DFT results

3R-AgAlO2, -1.5% uniaxial strain along [1-100] by r²SCAN → cell length c 18.41 Å, volumetric mass density 6.358 g/cm^3, average nearest-neighbour interatomic distance 1.950 Å, shortest bond length from O to its first coordination sphere 1.897 Å, largest O–ligand distance in the first coordination shell 2.110 Å, average strain perpendicular to the loading direction 0.281 % [measured: unstrained AgAlO2 (R-3m): a = 2.89, c = 18.27 Å]
TlNO3 (R3m) by GGA-PBEsol (remark: doubtful) → cell length c 9.648 Å
Cu3AsS4 (I-42m), +2% uniaxial strain along [100] by r²SCAN → cell length c 10.40 Å, volumetric mass density 4.489 g/cm^3, average nearest-neighbour interatomic distance 2.271 Å, shortest bond length from Cu to its first coordination sphere 2.272 Å, largest Cu–ligand distance in the first coordination shell 2.306 Å, average strain perpendicular to the loading direction -0.747 % [measured: unstrained Cu3AsS4 (luzonite, I-42m): a = 5.289, c = 10.44 Å, density 4.4 g/cm³]
BaMnGe (barium manganese germanide) (P4/nmm), -2% biaxial strain in the (100) plane by r²SCAN (remark: doubtful: this method may have relaxed the cell to another structure than the given one) → cell length c 9.870 Å, volumetric mass density 4.752 g/cm^3 [measured: unstrained BaMnGe (P4/nmm): c = 7.893 Å (powder, neutron diffraction at low temperature)]
LiNbO3-type MgTiO3, +2% biaxial strain in the (10-10) plane by r²SCAN → cell length c 14.02 Å, volumetric mass density 3.814 g/cm^3, average nearest-neighbour interatomic distance 1.888 Å, shortest bond length from O to its first coordination sphere 1.838 Å, largest O–ligand distance in the first coordination shell 2.211 Å, strain perpendicular to the (10-10) plane -1.317 % [measured: MgTiO3 (LiNbO3-type, R3c): a = 5.077, c = 13.716 Å (quenched from 21 GPa and 1600 °C, measured at ambient pressure, powder X-ray diffraction); unstrained MgTiO3 (geikielite, R-3): density 3.895 g/cm³]
Ga (R-3m), at 2 GPa by r²SCAN (remark: doubtful: two programs disagree under PBEsol) → cell length c 18.19 Å
Hf2GaC (R-3m), +0.75% uniaxial strain along [11-20] by r²SCAN → cell length c 20.74 Å, volumetric mass density 11.25 g/cm^3, average nearest-neighbour interatomic distance 2.427 Å, shortest bond length from Hf to its first coordination sphere 2.266 Å, largest Hf–ligand distance in the first coordination shell 2.275 Å, average strain perpendicular to the loading direction -0.165 %
MgZnPb2As4 (I-4), +2.4% uniaxial strain along [100] by r²SCAN → cell length c 12.16 Å, volumetric mass density 5.935 g/cm^3, average nearest-neighbour interatomic distance 2.559 Å, shortest bond length from Mg to its first coordination sphere 2.615 Å, largest Mg–ligand distance in the first coordination shell 2.617 Å, average strain perpendicular to the loading direction -0.849 %
LiBa4CuC2O10 (I-42m), +0.75% uniaxial strain along [100] by HSE → cell length c 15.22 Å, volumetric mass density 5.234 g/cm^3, average nearest-neighbour interatomic distance 1.803 Å, shortest bond length from O to its first coordination sphere 1.277 Å, largest O–ligand distance in the first coordination shell 1.843 Å, average strain perpendicular to the loading direction -0.174 %
InFeF6 (P-1), -1.5% uniaxial strain along [11-20] by HSE → cell length c 5.617 Å, volumetric mass density 4.011 g/cm^3, average nearest-neighbour interatomic distance 1.950 Å, shortest bond length from F to its first coordination sphere 1.931 Å, largest F–ligand distance in the first coordination shell 2.077 Å
TeS2 (C2), +2.4% biaxial strain in the (100) plane by r2SCAN+D3(BJ) → cell length c 5.021 Å, volumetric mass density 3.881 g/cm^3, average nearest-neighbour interatomic distance 2.205 Å, shortest bond length from S to its first coordination sphere 2.073 Å, largest S–ligand distance in the first coordination shell 2.073 Å, strain perpendicular to the (100) plane -3.663 %
Ca5OSe4 (I-4m2) by HSE (remark: doubtful: two programs disagree under PBEsol) → cell length c 28.24 Å
PdSnF6 (palladium tin fluoride) (R-3) by r²SCAN → cell length c 14.58 Å, volumetric mass density 4.812 g/cm^3, average nearest-neighbour interatomic distance 2.003 Å, shortest bond length from Pd to its first coordination sphere 2.148 Å, largest Pd–ligand distance in the first coordination shell 2.148 Å [measured: c = 14.64 Å (LiSbF6 type)]
scheelite-type SrMoO4, +1.5% biaxial strain in the (100) plane by r²SCAN → cell length c 12.16 Å, volumetric mass density 4.612 g/cm^3, average nearest-neighbour interatomic distance 1.912 Å, shortest bond length from Mo to its first coordination sphere 1.773 Å, largest Mo–ligand distance in the first coordination shell 1.777 Å, strain perpendicular to the (100) plane -1.377 % [measured: unstrained SrMoO4 (I41/a): density 4.662 g/cm³ (298 K); unstrained SrMoO4 (scheelite type, I41/a): a = 5.38, c = 11.97 Å]
Ca3Zn2Ga intermetallic (P4/mmm), +1% biaxial strain in the (100) plane by r²SCAN → cell length c 11.21 Å, volumetric mass density 3.601 g/cm^3, average nearest-neighbour interatomic distance 3.171 Å, shortest bond length from Ga to its first coordination sphere 3.176 Å, largest Ga–ligand distance in the first coordination shell 3.176 Å, strain perpendicular to the (100) plane -0.722 %
BaSiO3 (R-3m), -1.2% biaxial strain in the (11-20) plane by r²SCAN → cell length c 19.73 Å, volumetric mass density 6.091 g/cm^3, average nearest-neighbour interatomic distance 1.994 Å, shortest bond length from Si to its first coordination sphere 1.780 Å, largest Si–ligand distance in the first coordination shell 1.854 Å, strain perpendicular to the (11-20) plane 0.652 % [measured: unstrained BaSiO3 (orthorhombic, P212121): density 4.399 g/cm³ (298 K)]
KZnSb (potassium zinc antimonide) (P-6m2) by HSE (remark: doubtful: two programs disagree under PBEsol) → cell length c 5.420 Å
V2AlC MAX phase, -1% biaxial strain in the (10-10) plane by r²SCAN → cell length c 12.99 Å, volumetric mass density 5.020 g/cm^3, average nearest-neighbour interatomic distance 2.175 Å, shortest bond length from V to its first coordination sphere 2.001 Å, largest V–ligand distance in the first coordination shell 2.012 Å, strain perpendicular to the (10-10) plane 0.572 % [measured: unstrained V2AlC (P63/mmc): a = 2.91, c = 13.14 Å (powder, XRD), density 4.81 g/cm³ (polycrystal)]
NiCu3In2 (P-3m1), -1.2% biaxial strain in the (10-10) plane by r²SCAN → cell length c 5.346 Å, volumetric mass density 9.299 g/cm^3, average nearest-neighbour interatomic distance 2.609 Å, shortest bond length from In to its first coordination sphere 2.597 Å, largest In–ligand distance in the first coordination shell 3.212 Å, strain perpendicular to the (10-10) plane 2.070 %
Zn2SnSiO6 (R3), +3.6% biaxial strain in the (11-20) plane by r²SCAN → cell length c 13.73 Å, volumetric mass density 6.066 g/cm^3, average nearest-neighbour interatomic distance 1.874 Å, shortest bond length from O to its first coordination sphere 1.771 Å, largest O–ligand distance in the first coordination shell 2.071 Å, strain perpendicular to the (11-20) plane -2.710 %
Be5STe4 (R3m), +1% biaxial strain in the (10-10) plane by HSE → cell length c 47.91 Å, volumetric mass density 4.648 g/cm^3, average nearest-neighbour interatomic distance 2.333 Å, shortest bond length from Te to its first coordination sphere 2.402 Å, largest Te–ligand distance in the first coordination shell 2.457 Å, strain perpendicular to the (10-10) plane -0.507 %
LiO (lithium oxide) (P4_2/mnm), -0.8% uniaxial strain along [100] by HSE → cell length c 3.401 Å, volumetric mass density 1.969 g/cm^3, average nearest-neighbour interatomic distance 1.693 Å, shortest bond length from Li to its first coordination sphere 1.906 Å, largest Li–ligand distance in the first coordination shell 1.920 Å, average strain perpendicular to the loading direction 0.343 % [measured: unstrained LiO (hexagonal, P63/mmc): density 2.363 g/cm³]
NaScPb2O6 (R3), -0.5% biaxial strain in the (10-10) plane by r²SCAN → cell length c 14.67 Å, volumetric mass density 7.272 g/cm^3, average nearest-neighbour interatomic distance 2.126 Å, shortest bond length from Pb to its first coordination sphere 2.120 Å, largest Pb–ligand distance in the first coordination shell 2.283 Å, strain perpendicular to the (10-10) plane 0.434 %
Sn2MoSiO6 (R3) by r2SCAN+rVV10 (remark: doubtful: two programs disagree under rVV10) → cell length c 20.32 Å
NiPd5 intermetallic (P-62m) by r²SCAN → cell length c 4.537 Å
Mg3STe2 (P-3m1), +2% biaxial strain in the (10-10) plane by HSE → cell length c 10.07 Å, volumetric mass density 4.201 g/cm^3, average nearest-neighbour interatomic distance 2.799 Å, shortest bond length from Te to its first coordination sphere 2.916 Å, largest Te–ligand distance in the first coordination shell 2.952 Å, strain perpendicular to the (10-10) plane -1.233 %
MgCdCu4O6 (magnesium cadmium copper oxide) (Pmm2) by GGA-PBEsol (remark: doubtful) → cell length c 3.334 Å, average nearest-neighbour interatomic distance 1.929 Å
InGeCrF6 (P3) by rVV10 (remark: doubtful) → cell length c 5.231 Å, average Ge-site bond length (3 nearest neighbors) 2.035 Å
LaYBi2 intermetallic (R-3m), -1% biaxial strain in the (10-10) plane by r²SCAN → cell length c 22.23 Å, volumetric mass density 7.928 g/cm^3, average nearest-neighbour interatomic distance 3.203 Å, shortest bond length from La to its first coordination sphere 3.285 Å, largest La–ligand distance in the first coordination shell 3.297 Å, strain perpendicular to the (10-10) plane 0.823 %
CdSiF6 (R-3), -2% biaxial strain in the (10-10) plane by HSE → cell length c 13.30 Å, volumetric mass density 4.056 g/cm^3, average nearest-neighbour interatomic distance 1.756 Å, shortest bond length from F to its first coordination sphere 1.688 Å, largest F–ligand distance in the first coordination shell 1.690 Å, strain perpendicular to the (10-10) plane 1.125 %
AgCuHgGeSe4 (I-4), +0.5% biaxial strain in the (100) plane by r²SCAN → cell length c 11.39 Å, volumetric mass density 6.341 g/cm^3, average nearest-neighbour interatomic distance 2.469 Å, shortest bond length from Ag to its first coordination sphere 2.628 Å, largest Ag–ligand distance in the first coordination shell 2.630 Å, strain perpendicular to the (100) plane -0.684 %
WO3 (tungsten oxide) (P-42_1m), -2.25% biaxial strain in the (100) plane by HSE → cell length c 3.811 Å, volumetric mass density 7.064 g/cm^3, largest O–ligand distance in the first coordination shell 2.166 Å [measured: unstrained WO3 (P21/c): density 7.16 g/cm³]